First-principles data

Crystal & Space group & Theory & B_0 [GPa] & experiment \\
\hline
La2PdI2 & R-3m & r2SCAN+rVV10 & 25 & - \\
TaGa & Cmcm & r²SCAN & 184 & - \\
TiSn7O16 & Pmmm & r2SCAN+rVV10 & 216 & - \\
LaCrO3 & Pnma & r2SCAN+U & 185 & bulk modulus = 188 GPa (high-pressure neutron powder diffraction at room temperature) \\
hexagonal Mn5Si3 & - & r2SCAN+rVV10 & 148 & - \\
argyrodite Ag9GaSe6 & P2_13, cubic & r2SCAN+rVV10 & 62 & - \\
Sc3AlSi2 & Immm, orthorhombic & r²SCAN & 97 & - \\
SrNiF6 & R-3m, rhombohedral & r2SCAN+U & 67 & - \\